DFT results

AlPd2Nb (space group #123) | AM05 | V/N 15 A^3/atom
SnCd2SSe2 (space group P3m1) | GGA-PBEsol | V/N 23 A^3/atom
3R-WS2, at 1 GPa | r2SCAN+D3(BJ) | V/N 18 A^3/atom; vs experimental value: WS2 (R3m) at ambient pressure: volume = 17.74 Å³/atom (diffraction)
Ga2CaSiN4 (space group #121), at 6 GPa | r2SCAN+D3(BJ) | V/N 11 A^3/atom
Bi2PdLa (space group #129) | SevenNet-l3i5 (machine-learned potential) | V/N 28 A^3/atom
ScTe (space group #187) | optB88-vdW | V/N 26 A^3/atom; vs experimental value: ScTe (P63/mmc): volume = 24.71 Å³/atom (293 K, diffraction)
NaBrCl2 (space group #166) | PET-MAD-S 1.6 (machine-learned potential) (remark: doubtful: it relaxed to a cell whose proportions differ from the given one's by over 8%) | V/N 26 A^3/atom
FeNiCu2 (space group I-4m2) | GGA-PBEsol | V/N 11 A^3/atom